First-principles data

Within vdW-DF2, β-MgMoO4 [C2/m] is found to have a unit-cell parameter a of 10.483 angstrom, a unit cell dimension b of 9.481 angstrom, a c lattice constant of 7.146 angstrom and an angle between the a and c axes of 106.49 degrees.

B1 potassium hydride was studied in PET-OMATPES (a learned potential that was trained on r2SCAN), at its own relaxed structure and not DFT's, where its volume per atom equals 22.7 Å3/atom. As measured, KH (Fm-3m) has a volume of 23.15 Å³/atom (diffraction).

Within PBE0, L12 TaRh3 [Pm-3m] is found to have a volume per atom of 14.3 Å3/atom. Experiment gives TaRh3 (Pm-3m) a volume of 14.38 Å³/atom (diffraction).

BaCrO4 [Pnma] was studied in vdW-DF2 (remark: from a calculation that gave no moduli), where its elastic stiffness coefficient c11 equals 79.9 GPa, its elastic stiffness coefficient c12 equals 42.9 GPa, its elastic stiffness coefficient c13 equals 37.0 GPa, its elastic stiffness coefficient c33 equals 97.0 GPa, its elastic stiffness coefficient c44 equals -1.2 GPa and its elastic stiffness coefficient c66 equals 13.2 GPa.

Within HSEsol, rock salt europium telluride is found to have a Debye temp. of 194 K. When EuTe (Fm-3m) is measured, the Debye temperature is 140 K (calorimetric, specific heat).

Within HISS, La4InSbS9 [P41212] (on the r2SCAN structure) is found to have a calculated energy band gap of 3.61 eV. In the lab, it shows an optical gap of 2.07 eV.

platinum diarsenide (PtAs2) [#205] was studied in r2SCAN+D4, where its enthalpy of formation equals -0.61 eV atom⁻¹. Experiment gives it a formation enthalpy of -175.7 kJ/mol, or -0.6071 eV/atom (powder, 298 K, torsion effusion decomposition pressures).

Zn3In2S6 [#156] (cell and ions relaxed in r2SCAN+rVV10) was studied in r2SCANh, where its calculated energy band gap equals 0.80 eV. Measurements on it find a band gap of 2.8 eV (optical absorption).

potassium hexaboride (KB6) [#221] was studied in vdW-DF-cx, where its unit-cell parameter a equals 4.216 angstrom. Experiment gives it a = 4.232 Å (CaB6 type, 300 K, X-ray diffraction).

zinc blende indium phosphide [#216] was studied in rev-vdW-DF2, where its G (polycrystalline average) equals 30.5 GPa, its polycrystalline elastic modulus E equals 78.6 GPa, its orientation-averaged Poisson's ratio equals 0.288, its elastic stiffness coefficient c11 equals 88.1 GPa, its elastic stiffness coefficient c12 equals 48.6 GPa and its elastic stiffness coefficient c13 equals 48.6 GPa. When InP (F-43m) is measured, the shear modulus is 34 GPa, the Young's modulus is 89 GPa, the Poisson's ratio is 0.37 (zincblende, single crystal, 300 K, stress and strain within (111) plane, derived from measured elastic constants, ultrasound velocity), the C11 is 102.2 GPa (zinc-blende, single crystal, 298 K, average of three measurements, ultrasound velocity) and the C12 is 56.1 GPa (zincblende, 300 K).

GdIr2 [#227] was studied in vdW-DF2, where its enthalpy of formation equals -0.88 eV atom⁻¹. Experiment gives it a formation enthalpy of -210 kJ/mol (powder, direct synthesis calorimetry).

spinel CdCr2Se4 [Fd-3m] was studied in DFT-HSE06 (remark: of the electrons alone, at long wavelengths), where its optical refractive index equals 2.96 and its optical anisotropy Δn equals 0.000. In the lab, CdCr2Se4 (Fd-3m) shows a refractive index of 3.02 (spinel, 298 K).

Within evGW0, perovskite BaZrS3 [Pnma] (on the r2SCAN+rVV10 structure) is found to have a calculated Eg (direct) of 2.20 eV. Experiment gives it a band gap of 1.7 eV (distorted perovskite, powder, photoluminescence and diffuse reflectance).

antifluorite potassium selenide was studied in DFT-r2SCAN, where its enthalpy of formation equals -1.30 eV atom⁻¹. As measured, K2Se (Fm-3m) has a formation enthalpy of -395 kJ/mol (298 K).

honeycomb lithium iridate was studied in HSE06+D3, where its enthalpy of formation equals -1.48 eV atom⁻¹.

BaLa2In2S7 [#55] was studied in vdW-DF2, where its enthalpy of formation equals -1.69 eV atom⁻¹.

Within DFT-HSE06, bismuth tellurochloride (BiTeCl) [#186] is found to have a volume per atom of 36.1 Å3/atom.

CsCl-type PdIn was studied in AM05, where its enthalpy of formation equals -0.54 eV atom⁻¹. In the lab, it shows a formation enthalpy of -122.8 kJ/mol, or -0.6364 eV/atom (powder, 320 K, liquid-tin solution calorimetry).

rock-salt LiCl [Fm-3m] (on the r2SCAN structure) was studied in G0W0 from r2SCAN, where its calculated energy band gap equals 9.55 eV. Experiment gives LiCl (Fm-3m) a band gap of 9.4 eV.

Within PET-MAD, Reuss's bound at 300 K, on a structure that the potential relaxed and DFT didn't, ilmenite magnesium titanate is found to have a bulk modulus B of 155 GPa. As measured, it has a bulk modulus of 161 GPa (single crystal, high-pressure single-crystal X-ray diffraction).

hcp osmium was studied in RPBE, where its elastic stiffness coefficient c33 equals 798 GPa, its elastic stiffness coefficient c44 equals 249 GPa and its elastic stiffness coefficient c66 equals 249 GPa. Experiment gives it a C33 of 819.9 GPa (single crystal, 300 K), a C44 of 259.2 GPa (single crystal, 300 K) and a C66 of 268 GPa (single crystal).

Within DFT-HSE06, wurtz-stannite AgCd2GaS4 is found to have a volume per atom of 23.7 Å3/atom. In experiments on AgCd2GaS4 (Pmn21), the volume is 23.30 Å³/atom (293 K, diffraction).

GdVO4 [I41/amd] was studied in DFT-HSE06 (remark: in its own antiferromagnetic order), where its magnetic moment per atom equals 0.00 μB/atom.

Within r2SCAN+D4, SrHfO3 [Pnma] is found to have a calculated Eg (direct) of 4.79 eV. When SrHfO3 (Pnma) is measured, the band gap is 6.1 eV (film, spectroscopic ellipsometry).

Within DFT-PBE, PdPb2 [#140] is found to have a longitudinal wave velocity vl of 2.73 km s⁻¹, a speed of sound (shear) of 1.19 km s⁻¹ and a Debye temp. of 137 K. As measured, PdPb2 (I4/mcm) has a Debye temperature of 152 K (calorimetric, low-temperature specific heat).

Within DFT-HSE06, LiCa3OsO6 [#167] is found to have a volume per atom of 12.1 Å3/atom. Measurements on LiCa3OsO6 (R-3c) find a volume of 12.17 Å³/atom (290 K, diffraction).

zinc blende boron phosphide [#216] was studied in DFT-PBEsol, where its volume per atom equals 11.6 Å3/atom. When it is measured, the volume is 11.77 Å³/atom (diffraction).

Within HSE06+D3, alpha′-NaV2O5 (remark: in its own antiferromagnetic order) is found to have a magnetic moment per atom of 0.00 μB/atom.

Within r2SCAN0, CZTS (Cu2ZnSnS4) [#82] is found to have a volume per atom of 19.9 Å3/atom. In the lab, it shows a volume of 20.02 Å³/atom (293 K, diffraction).

LaRh [Cmcm] was studied in vdW-DF2, where its unit-cell parameter a equals 4.101 angstrom, its unit cell dimension b equals 11.635 angstrom and its c lattice constant equals 4.427 angstrom.

chalcopyrite LiInTe2 [I-42d] (on the r2SCAN+rVV10 structure) was studied in DD-r2SCANH with spin-orbit coupling, where its calculated energy band gap equals 2.45 eV. As measured, it has a band gap of 1.46 eV (chalcopyrite).

Within DFT-r2SCAN, La2ZrS5 [Pnma] is found to have an enthalpy of formation of -2.30 eV atom⁻¹.